Calculated properties

When unstrained AgAlS2 (I-42d) is measured, the band gap is 3.13 eV (single crystal, room-temperature gap).
Task: estimate the LDA result for AgAlS₂ [P3m1, No. 156] (+1.5% biaxial strain in the (11-20) plane, other dimensions held).
Answer: calculated lowest direct bandgap 1.709 eV

In the lab, unstrained ZnGa2GeN4 (alloy, P63mc) shows a band gap of 3.02 eV.
Task: estimate the LDA result for ZnGa₂GeN₄ [I4̄2m, No. 121] (+4.5% biaxial strain in the (001) plane, other dimensions held).
Answer: calculated lowest direct bandgap 1.131 eV

Q: What does LDA give for Hg₃PbS₃Te [Pmn2₁, No. 31]?
A: The calculated lowest direct bandgap is 0.610 eV.

Q: What does v2-sregTM give for Cs2MgH4 [I4/mmm]?
A: The calculated lowest direct bandgap is 3.250 eV.

Task: estimate the LDA result for ordered Mg₀.₇₅Zn₀.₂₅O [P4/mmm, No. 123] (-1.5% uniaxial strain along [100]).
Answer: calculated lowest direct bandgap 3.822 eV

Task: estimate the r2SCAN result for SnSi₂Ge₃ [I4̄m2, No. 119] (-2% uniaxial strain along [001]).
Answer: calculated lowest direct bandgap 0.341 eV

As measured, CuGaSe1.5S0.5 (alloy, I-42d) has an optical gap of 1.67 eV (absorption).
Task: estimate the HSE06 result for ordered CuGaSe₁.₅S₀.₅ [C2, No. 5].
Answer: calculated lowest direct bandgap 1.551 eV

Q: What does CAM-B3LYP give for Cs2Se [Fm-3m]?
A: The calculated lowest direct bandgap is 5.659 eV.

Q: What does LMBJ give for hexagonal WSi₂ [P6₂22, No. 180] (+2% biaxial strain in the (10-10) plane, other dimensions held) (remark: doubtful: the gap is so narrow that the bands may be crossed or inverted)?
A: The calculated lowest direct bandgap is 0.596 eV.

Task: estimate the vdW-DF3-opt2 result for Y₂Sc₃In₂N₇ [R3m, No. 160] (-3% biaxial strain in the (0001) plane).
Answer: calculated lowest direct bandgap 0.931 eV

Q: What does GW (G0W0@HSE06) give for ordered Zn₁.₅Cd₀.₅OS [C2, No. 5]?
A: The calculated lowest direct bandgap is 2.596 eV.

Q: What does vdW-DF3-opt1 give for antifluorite Mg₂C (+1.5% biaxial strain in the (001) plane)?
A: The calculated lowest direct bandgap is 1.292 eV.